Simulation summary

- YCo6Si6 (P6/mmm): r2SCAN meta-GGA unscreened plasma energy of free electrons 3.62 eV, least unscreened plasma energy over polarisations 1.95 eV, lowest plasmon 20.30 eV, sunlight absorbed by an opaque piece 47 %, daylight through a 10 nm film 43 %, width of hyperbolic range 0.38 eV
- Cu6GaGe (Pmm2): r2SCAN meta-GGA wavelength (dip in reflectance) 540 nm, reflectance (dip in reflectance) 42 %
- C7H6O2S5 (P2_1): r²SCAN+rVV10 volume 13 Å³/atom; vs observed: volume 13.07 Å³/atom (293 K, diffraction)
- NbV8Mo3 (P3m1): r2SCAN meta-GGA mean Bader charge (Nb) 0.61 e, mean Bader charge (V) 0.07 e, mean Bader charge (Mo) -0.38 e
- SrGa (Pnma): r2SCAN meta-GGA absorption of a small sphere in water (400 to 700 nm) 25 μm²/μm³, absorption of a small sphere in water (700 to 1350 nm) 7.8 μm²/μm³
- YNi6Ge4 (P-6m2): r2SCAN meta-GGA states at the Fermi level per eV per atom of its element (Y 4d) 0.72, states at the Fermi level per eV per atom of its element (Ni 3d) 0.63, states at the Fermi level per eV per atom of its element (Ge 4s) 0.034, states at the Fermi level per eV per atom of its element (Ge 4p) 0.33
- Cs2Cu2AuI6 (C2/m): r²SCAN+rVV10 volume 37 Å³/atom
- CuC6O4N8H4 (P-1): r²SCAN+rVV10 Neel temperature 1.9 K, mean field temperature 8.0 K, Curie Weiss temperature -7.4 K
- ScZrTi2Sb2 (I4mm): r2SCAN meta-GGA net moment 0.0 μB/atom
- Na2LiCuF6 (P2_1/c): r2SCAN meta-GGA distance to the next valence band of its spin 0.00 eV
- LiNbRhIn (F-43m): HSE06 hybrid DFT theoretical band gap 1.1 eV
- Fe3(BO3)2 (Pnnm): r²SCAN+U shear modulus 53.9 GPa, Young's modulus 144 GPa, Poisson ratio 0.33, density 4.33 g/cm³, hydrostatic bulk modulus 143 GPa, universal anisotropy index 0.29
- Pd2ZrSb (P6_3/mmc): r2SCAN meta-GGA electrons per atom (filled shells, Sb 5p) 3.6, band centre from the Fermi level (filled shells, Sb 5p) -3.91 eV
- SrPtSi (P2_13): r2SCAN meta-GGA bulk modulus 88 GPa
- SrMgSF2 (P4mm): r2SCAN meta-GGA electron density of states mass 0.44 m_e, effective density of conduction states at 300 K 7.4e+18 per cm³, distance to the next conduction band 0.45 eV, hole mass 1.3 m_e, hole density of states mass 4.8 m_e, effective density of valence states at 300 K 2.7e+20 per cm³
- Ti2NiPdCu2Ga2 (P-4m2): r2SCAN meta-GGA volume 13 Å³/atom
- CuNiF4 (P2_1/c): r²SCAN+U mean Bader basin volume (Cu) 9.0 Å³, mean Bader basin volume (Ni) 8.8 Å³, mean Bader basin volume (F) 12.3 Å³
- HfNbCr (Imma): r2SCAN meta-GGA log moment slope with log volume 2.29, hydrostatic bulk modulus 125 GPa
- Cs4K3NaBr8 (R-3m): r²SCAN+rVV10 shifted to the HSE06 gap refractive index at long wavelengths 1.64, electronic permittivity 2.67, refractive index at 589 nm 1.66, birefringence at long wavelengths 0.007, birefringence at 589 nm 0.008, Abbe number 37
- Ag2GaAlS4 (I-4): r²SCAN+SOC valence spin splitting 3 meV, valence spin splitting coefficient α 0.07 eV Å, conduction spin splitting 0.00 meV
- C7H4OCl2 (P2_1): r²SCAN+rVV10 field gradient Vzz (O) -17.7 ×10²¹ V/m², field gradient's asymmetry (O) 0.35, quadrupole coupling size (O) 11.0 MHz, highest NQR line (O) 3.22 MHz
- Sr2Au3In2 (Cmcm): r2SCAN meta-GGA bulk modulus 62 GPa
- BiInSe2 (C2/m): r²SCAN+rVV10 electrons per atom (filled shells, Bi 6s) 1.9, band centre from the Fermi level (filled shells, Bi 6s) -10.74 eV, electrons per atom (filled shells, Bi 6p) 2.8, band centre from the Fermi level (filled shells, Bi 6p) -2.70 eV, electrons per atom (filled shells, In 5s) 1.0, band centre from the Fermi level (filled shells, In 5s) -6.34 eV
- Y2CoRu3Si4 (P-4m2): r2SCAN meta-GGA unscreened plasma energy of free electrons 4.30 eV, least unscreened plasma energy over polarisations 3.93 eV, lowest plasmon 18.39 eV, sunlight absorbed by an opaque piece 47 %, daylight through a 10 nm film 29 %, width of hyperbolic range 0.00 eV